Within DFT-r2SCAN, C<sub>2</sub>O<sub>2</sub>Rb (P-1) is found to have a length of lattice vector b of 6.293 Å. Within DFT-r2SCAN, a (110)-oriented In<sub>3</sub>Ir surface (Pnma) (d<sub>slab</sub> = 8.3 Å) is found to have a mean NN distance of 2.708 Å, a film thickness measured between the outermost atomic centers of 6.867 Å and a minimum interatomic distance of 2.627 Å. a (010)-oriented Al<sub>4</sub>TaTi surface (Cmcm) (d<sub>slab</sub> = 18.2 Å) was studied in MACE-MPA-0 (machine-learned potential), where its surface energy σ equals 1.88 J m-2. Within WC, the (010) surface of SrCaAuAl (Amm2) (8.7 Å film) (remark: doubtful: it includes the strain energy of another functional's geometry) is found to have a surface energy σ of 0.67 J m-2. Ga<sub>2</sub>Ru (Fddd) was studied in WC (remark: doubtful: it includes the strain energy of another functional's geometry), where its formation energy from the elements equals -0.41 eV per atom. As measured, it has a formation enthalpy of -123 kJ/mol (give or take 0.017, by direct synthesis calorimetry). The (001) surface of Ti3SiC (Pnma) (5.9 Å film) was studied in DFT-r2SCAN, where its mean NN distance equals 2.175 Å, its film thickness measured between the outermost atomic centers equals 4.775 Å and its minimum interatomic distance equals 2.021 Å. Within DFT-PBEsol, neutral v<sub>H</sub> (next to 6 H and 3 Lu) in H<sub>3</sub>Lu (P-3c1) (24-atom host supercell) is found to have an avg. 1NN radial relaxation around the defect (+ outward, − inward) of -0.096 Å and a largest displacement of a host atom of 0.171 Å. Within DFT-PBEsol, a (11-20)-oriented As<sub>2</sub>CoO<sub>6</sub> surface (P-31m) (d<sub>slab</sub> = 9.6 Å) (remark: not the ground state) is found to have an electron affinity (EA) of 5.92 eV. Sn<sub>C</sub> (site 2 of 2) in 4H-CSi (site fraction 1/36) was studied in MACE-MPA-0 (machine-learned potential) (remark: doubtful: the cell isn't fully relaxed), where its ΔE<sub>sub</sub> equals 6.78 eV. Within LAK, Hf4Ti2PdSb (Pm) is found to have an electronic DOS in a window of about ±0.4 eV centered on the Fermi energy of 0.923 states/eV per atom. a (001)-oriented AsCrSe surface (P2<sub>1</sub>3) (d<sub>slab</sub> = 9.0 Å) was studied in DFT-PBEsol, where its surface energy σ equals 0.91 J m-2. Pt3Ni4 (Immm) was studied in DFT-PBEsol, where its v<sub>L</sub> (polycrystal) equals 4.992 km s⁻¹, its polycrystalline transverse sound velocity equals 2.581 km s⁻¹ and its elastic Debye temperature θ<sub>D</sub> equals 370.4 K. Neutral O<sub>i</sub> in Ge<sub>8</sub>Si<sub>7</sub>Sn (P3m1) (32-atom supercell, referenced to the pure elements) was studied in DFT-r2SCAN, where its E<sub>f</sub> equals -2.28 eV. kaliochalcite (Cu<sub>2</sub>H<sub>3</sub>KO<sub>10</sub>S<sub>2</sub>) was studied in DFT-HSE06, where its calculated energy separation between the highest filled and lowest empty states equals 3.811 eV and its largest single-site spin moment (m<sub>max</sub>) equals 0.797 μB. Within r²SCAN+rVV10, a neutral H interstitial in Ni8Ge (I4/mmm) (27-atom cell) (remark: doubtful: the average over energy may be far from the value at the Fermi level itself, and can even change the other way) is found to have a spin polarisation near the Fermi level of -57.64 %. LuO<sub>8</sub>ScV<sub>2</sub> (I-4) was studied in vdW-DF (remark: doubtful: it includes the strain energy of another functional's geometry), where its ΔH<sub>mix</sub> relative to ScVO<sub>4</sub> (I41/a) and LuVO<sub>4</sub> (I41/a) equals 6.809 meV/atom.